CoNi7Si4 in P-3m1, no. 164 was studied in WC, where its density of states within about 0.4 eV of the Fermi energy equals 0.574 states/eV per atom.
Ag2CuSn in P2_1/m, no. 11 (under biaxial strain of -1.5% in the (010) plane) was studied in MACE-MPA-0 (machine-learned potential), where its cell volume per atom equals 17.6 Å³ per atom.
alpha-titanium aluminum carbide 312 (under biaxial strain of -2% in the (0001) plane) was studied in PBEsol (remark: doubtful: the average over energy may be far from the value at the Fermi level itself, and can even change the other way), where its density of states within about 0.4 eV of the Fermi energy equals 0.337 states/eV per atom.
SnZn3O4 in Imm2 was studied in PBEsol, where its hole effective mass mh* harmonically averaged over directions equals 0.795 m_0.
Within PET-MAD-S 1.6 (machine-learned potential), PbSiSn2 in P-4m2, no. 115 is found to have an elastic stiffness c44 of 25.84 GPa, an isotropic Poisson ratio (VRH) of 0.308, a vL (polycrystal) of 3.420 km/s, a polycrystalline shear wave velocity of 1.803 km/s and a Debye temperature from elastic constants of 187.9 K.
Within PET-OMat-S+D3(BJ) (machine-learned potential), CdZn3S4 in P3m1 (+1.5% biaxial strain in the (0001) plane) is found to have a strain energy Es of 3.744 meV per atom and a mean in-plane stress (negative in compression) of 1.886 GPa.
A sheet of ZnSc2S4 (on the lattice of ZnAl2S4) was studied in PBE, where its density of states within about 0.2 eV of the Fermi energy equals 0.343 states/eV per atom.
Al3P2As in P3m1 was studied in MACE-MPA-0 (machine-learned potential), where its lowest ω_opt(Γ) (< 0 if imaginary) equals 83.52 cm^-1.
Within PBEsol, BiTiO3 in Pm-3m (at 4 GPa) is found to have a computed electronic band gap of 0.00 eV.
ordered HfS1.5Se0.5 in P3m1, no. 156 was studied in LDA, where its cell volume per atom equals 21.3 Å³ per atom.
B1 zirconium carbide was studied in SevenNet-0 (machine-learned potential), where its cell volume per atom equals 13.2 Å³ per atom. Experimentally, it has a volume of 12.98 Å³/atom (298 K, diffraction).
Al4PAs2Sb in Pmm2 (+2% biaxial strain in the (001) plane) was studied in LDA, where its electron effective mass equals 0.26 m_0.
SnSi3 in R3m (-3% uniaxial strain along [0001]) was studied in GFN1-xTB (tight binding), where its lowest ω_opt(Γ) (< 0 if imaginary) equals 46.84 cm^-1.
Within LDA, SSeTi in R3m, no. 160 (remark: doubtful) is found to have a density of states within about 0.2 eV of the Fermi energy of 0.387 states/eV per atom.
Within PBE, Ag4MgGe in P-6m2 is found to have a computed electronic band gap of 0.00 eV.
Al2PAs in P-4m2 was studied in PET-OMAD-S (machine-learned potential), where its cell volume per atom equals 21.6 Å³ per atom.
LaSnScTiO6 in F-43m was studied in AM05, where its electron effective mass equals 0.90 m_0.
ordered Cd0.5Zn0.5Bi2 in F222, no. 22 was studied in PET-OMat-S (machine-learned potential) (remark: without LO-TO splitting), where its top zone-centre optical mode equals 127 cm^-1.
Within PBE, GaVO4 in Cmmm is found to have a hole effective mass mh* harmonically averaged over directions of 1.913 m_0.
Within revPBE, ordered AlP0.375As0.25Sb0.375 in P3m1, no. 156 (remark: doubtful: the gap is so narrow that the bands may be crossed or inverted) is found to have a computed electronic band gap of 0.13 eV.
rock-salt ZnO in Fm-3m was studied in CHGNet 0.3.0 (machine-learned potential), where its Hill-averaged shear modulus GH equals 41.40 GPa, its E_VRH equals 114.0 GPa, its elastic stiffness c11 equals 185.5 GPa, its elastic stiffness c12 equals 139.4 GPa, its elastic stiffness c44 equals 61.18 GPa and its isotropic Poisson ratio (VRH) equals 0.377. Experimentally, ZnO (P63mc) has a shear modulus of 45.5 GPa (298 K, isotropic average from single-crystal elastic constants), a Young's modulus of 123.5 GPa (bulk reference value, conventional grain size) and a Poisson's ratio of 0.358 (single crystal).
hexagonal cadmium telluride (under biaxial strain of -3% in the (0001) plane) was studied in PBE, where its cell volume per atom equals 34.9 Å³ per atom. In experiments on unstrained CdTe (F-43m), the volume is 34.01 Å³/atom (diffraction).
Within PET-OMAD-S (machine-learned potential), Ti2SiGe in P2/m (+3% biaxial strain in the (001) plane) is found to have a cell volume per atom of 15.4 Å³ per atom.
Ge2SbScTe5 in P3m1, no. 156 (under biaxial strain of -0.5% in the (0001) plane) was studied in rev-vdW-DF2, where its a-axis lattice constant equals 4.195 angstrom, its unit cell dimension c equals 17.11 angstrom, its density equals 6.050 g/cm3, its average nearest-neighbor distance ⟨dNN⟩ equals 2.924 angstrom, its shortest bond length from Ge to its first coordination sphere equals 2.897 angstrom and its distance from germanium to the furthest atom in its first coordination sphere equals 3.095 angstrom.